{"formula": "MnHgTe2", "sg": "R-3m", "case": "(11-20) slab, 3.8 Å film", "xc": "HSE06 hybrid DFT", "calculated VBM–CBM gap [eV]": 1.60}
{"formula": "ZrTi5C6", "sg": "P4/mmm", "case": "neutral Ti-site vacancy (site 2 of 3), 48-atom cell, from the pure elements", "xc": "HSE06 hybrid DFT", "remark": "doubtful: it includes the strain energy of another functional's geometry", "formation energy [eV]": 10.11}
{"formula": "Y3Pd2", "sg": "P4/mbm", "xc": "DFT (PBEsol)", "formation enthalpy [eV atom⁻¹]": -0.71}
{"formula": "Nb4AlC2As", "sg": "P-6m2", "xc": "HSE12s", "calculated VBM–CBM gap [eV]": 0.00}
{"formula": "CoAg3Cu2", "sg": "C2/m", "xc": "OFR2", "density of states within about 0.2 eV of the Fermi energy [states/eV per atom]": 0.530, "spin polarization around the Fermi energy [%]": -48.22, "maximum local spin moment [μB]": 1.673}
{"formula": "TiPd2", "sg": "I4/mmm", "case": "Cd on the Ti site, 20% Cd", "xc": "SOGGA", "density of states within about 0.4 eV of the Fermi energy [states/eV per atom]": 0.653}
{"formula": "Hf3ZrTi4Mn4Ru4", "sg": "P-43m", "xc": "DFT (PBEsol)", "aggregate shear-wave velocity VS [km s⁻¹]": 2.880, "θD from the mean sound velocity [K]": 391.4}
{"formula": "TmAu2", "sg": "I4/mmm", "xc": "DFT (PBEsol)", "formation enthalpy [eV atom⁻¹]": -0.76}
{"formula": "SnSi3", "sg": "P1", "case": "neutral Si-site vacancy (site 4 of 6), 32-atom cell, Si-rich", "xc": "HSE06 hybrid DFT", "remark": "doubtful: it includes the strain energy of another functional's geometry", "formation energy [eV]": 3.10}
{"formula": "Mg3RhCu2In3", "sg": "P-62m", "xc": "MACE-MPA-0 (machine-learned potential)", "average volume per atom [Å³/atom]": 18.6}
{"formula": "SrPtO3", "sg": "Cmcm", "case": "(110) slab, 9.2 Å film", "xc": "r2SCAN meta-GGA", "IP [eV]": 4.61}
{"formula": "MgZnTe2", "sg": "Pna21", "case": "(010) slab, 13.3 Å film", "xc": "r2SCAN+D3(BJ)-ATM", "IP [eV]": 5.82}
{"formula": "Ba2CaMg3", "sg": "P4/mmm", "case": "La on the Ca site, 1 in 4", "xc": "PET-OMat-S (machine-learned potential)", "substitution energy E_sub [eV]": -0.08}
{"formula": "FeCoPt", "sg": "Cmcm", "xc": "GAM", "magnetic moment [Bohr magnetons per atom]": 1.72}
{"formula": "Rh4Zn2SnSi", "sg": "P4/mmm", "case": "neutral C interstitial, 32-atom cell, from the pure elements", "xc": "DFT (PBEsol)", "formation energy [eV]": 2.20}
{"formula": "TaWGe", "sg": "P-62m", "case": "(10-10) slab, 12.2 Å film", "xc": "r2SCAN meta-GGA", "density of states within about 0.2 eV of the Fermi energy [states/eV per atom]": 0.504}
{"formula": "cubic SrRuO3", "sg": "Pm-3m", "xc": "HISS", "calculated VBM–CBM gap [eV]": 0.00, "experimental value": "SrRuO3 (Pnma): band gap = 0 eV (a metal, no gap)"}
{"formula": "Sc3MnS6", "sg": "R3", "case": "La on the Sc site (site 1 of 3), 1 in 9", "xc": "HSE06 hybrid DFT", "density of states within about 0.4 eV of the Fermi energy [states/eV per atom]": 0.156, "spin polarization around the Fermi energy [%]": 98.40, "total magnetization of the cell [μB]": 12, "maximum local spin moment [μB]": 4.515}
{"formula": "La2OS2", "sg": "Ibam", "case": "Cl on the O site, 1 in 6", "xc": "HSE06 hybrid DFT", "calculated maximum gap around the Fermi energy [eV]": 1.839, "calculated highest occupied to lowest unoccupied eigenvalue gap [eV]": 0.000}
{"formula": "TiPt3", "sg": "I4/mmm", "xc": "r2SCAN meta-GGA", "average volume per atom [Å³/atom]": 15.1, "experimental value": "TiPt3 (P-3m1): volume = 14.61 Å³/atom (diffraction)"}
{"formula": "Ca4AuAgN2", "sg": "Pm", "case": "neutral Ag-site vacancy, 32-atom cell, from the pure elements", "xc": "DFT (PBEsol)", "remark": "doubtful", "formation energy [eV]": 0.25}
{"formula": "Pd2Au2AgCu2", "sg": "C2/m", "xc": "PET-OMat-S (machine-learned potential)", "bulk modulus K [GPa]": 137}
{"formula": "CaNi2In2", "sg": "C2/m", "case": "(010) slab, 8.0 Å film", "xc": "rev-vdW-DF2", "density of states within about 0.2 eV of the Fermi energy [states/eV per atom]": 0.699}
{"formula": "WMn2Si", "sg": "Fm-3m", "case": "(110) slab, 6.1 Å film", "xc": "DFT (PBEsol)", "density of states within about 0.2 eV of the Fermi energy [states/eV per atom]": 0.977, "spin polarization around the Fermi energy [%]": -25.97, "maximum local spin moment [μB]": 1.181}
{"formula": "Fe2ZnAl", "sg": "P4/mmm", "xc": "PET-OMat-S (machine-learned potential)", "Hill shear modulus [GPa]": 49.43, "modulus of elasticity (Hill average) [GPa]": 132.2, "second-order elastic constant C11 [GPa]": 167.0, "second-order elastic constant C12 [GPa]": 148.5, "second-order elastic constant C13 [GPa]": 107.5, "second-order elastic constant C33 [GPa]": 164.5}
{"formula": "BaPtP2", "sg": "P2/m", "case": "Pd substituting for Pt, 1 in 8", "xc": "DFT (PBEsol)", "substitution energy E_sub [eV]": 0.40}
{"formula": "CaPtAs", "sg": "P-6m2", "case": "neutral Ca vacancy (site 2 of 2), 36-atom cell", "xc": "HSE06 hybrid DFT", "remark": "doubtful", "density of states within about 0.4 eV of the Fermi energy [states/eV per atom]": 0.372}
{"formula": "CuAgZnSiS2Te2", "sg": "C2", "xc": "SevenNet-0 (machine-learned potential)", "formation enthalpy [eV atom⁻¹]": -0.33}
{"formula": "NbSe2ICl", "sg": "P-1", "case": "neutral Cl-site vacancy, 30-atom cell", "xc": "HSE06+D3(BJ)", "calculated maximum gap around the Fermi energy [eV]": 1.283, "calculated highest occupied to lowest unoccupied eigenvalue gap [eV]": 1.283, "total magnetization of the cell [μB]": 1, "maximum local spin moment [μB]": 0.813}
{"formula": "La2AuCu4Si3", "sg": "C222", "case": "Al substituting for Si (5-fold site), 1 in 9", "xc": "PET-OMAD-S (machine-learned potential)", "substitution energy E_sub [eV]": 0.72}
{"formula": "Ta2AlC MAX phase", "case": "Sn on the Al site, 1 in 8", "xc": "optPBE-vdW", "remark": "doubtful: it includes the strain energy of another functional's geometry", "substitution energy E_sub [eV]": 0.90}
{"formula": "Tl2Te", "sg": "P-3m1", "xc": "PET-OMAD-S (machine-learned potential)", "average volume per atom [Å³/atom]": 33.5, "experimental value": "Tl2Te (C2/c): volume = 32.68 Å³/atom (293 K, diffraction)"}